DFT results

BaCuO₄ (P1̄, no. 2) was studied in HSE, where its volume per atom equals 14 Å3/atom.
Within EAM (force field), D022 TaAl₃ ((001)-plane biaxial strain: +1%) is found to have a volume per atom of 17 Å3/atom. When unstrained TaAl3 (I4/mmm) is measured, the volume is 15.75 Å³/atom (293 K, diffraction).
Sr₉Te₂Se (C2/m, no. 12) was studied in BEEF-vdW, where its volume per atom equals 49 Å3/atom.
tungstenite (WS₂) (P6₃/mmc, no. 194) (under an applied pressure of 4.5 GPa) was studied in GFN1-xTB (tight binding), where its volume per atom equals 16 Å3/atom. As measured, WS2 (P63/mmc) at ambient pressure has a volume of 17.68 Å³/atom (diffraction).